DFT results

MS2 gives tetragonal CuAl2AsS2 [I-4m2, no. 119] (remark: doubtful: it includes the strain energy of another functional's geometry) a formation enthalpy of -0.73 eV per atom. PBEsol predicts that 8H-ZnS [P63mc] (+0.8% biaxial strain in the (11-20) plane) has a mean atomic volume of 19.4 Å3/atom. When unstrained ZnS (8-layer polytype, P63mc) is measured, the volume is 19.71 Å³/atom (diffraction). PBEsol predicts that Cs3RbLi2P2 [Pm] (-3% uniaxial strain along [100]) has a strain energy per atom of 0.836 meV/atom and a uniaxial stress σ (positive in tension) of -0.274 GPa. r2SCAN gives Al4P3Sb [R3m] a mean atomic volume of 22.6 Å3/atom. PBEsol gives trigonal MgCu2ZnGa2 [P-3m1, no. 164] a mean atomic volume of 14.7 Å3/atom. SevenNet-l3i5 (machine-learned potential) predicts that tetragonal La3Zn2Sn [P4/mmm, no. 123] has a C44 of 22.17 GPa, a ν_VRH of 0.360, a polycrystalline longitudinal elastic wave velocity vl of 3.134 km/s, an aggregate shear-wave velocity VS of 1.464 km/s and a Debye temperature from elastic constants of 161.1 K. vdW-DF3-opt1 predicts that orthorhombic TiTaPtAl3 [Amm2, no. 38] has a DOS within ~0.2 eV of EF of 0.467 states/eV per atom. LDA predicts that orthorhombic TiRh5 [Cmmm, no. 65] has a computed bandgap energy of 0.00 eV. PBEsol gives Cu2POF5 [Imm2] (remark: doubtful) a harmonic mean of the directional hole effective masses of 4.293 m₀. LAK gives tetragonal ScZnAsO [P4/nmm, no. 129] a me* of 1.60 m₀. MN15-L gives cubic Ba3MgO [Pm-3m, no. 221] a DOS within ~0.2 eV of EF of 1.171 states/eV per atom. HSE12s predicts that Heusler NbNi2Ga [Fm-3m, no. 225] has a mean atomic volume of 12.9 Å3/atom. PBEsol predicts that rock-salt strontia [Fm-3m, no. 225] (uniaxially strained by +1% along [110]) has a computed bandgap energy of 3.18 eV. As measured, unstrained SrO (Fm-3m) has a band gap of 5.8 eV. r2SCAN predicts that cubic elemental silicon [Ia-3, no. 206] (+1% (110) biaxial strain) has a mean atomic volume of 18.6 Å3/atom. When unstrained Si (Ia-3) is measured, the volume is 18.26 Å³/atom (diffraction). PBEsol predicts that monoclinic VAu5 [P2/m, no. 10] (-0.75% (001) biaxial strain) has a mean atomic volume of 16.6 Å3/atom. rVV10 predicts that trigonal W3MoS2Se6 [P3m1, no. 156] (-0.75% (0001) biaxial strain) has a mean atomic volume of 20.4 Å3/atom.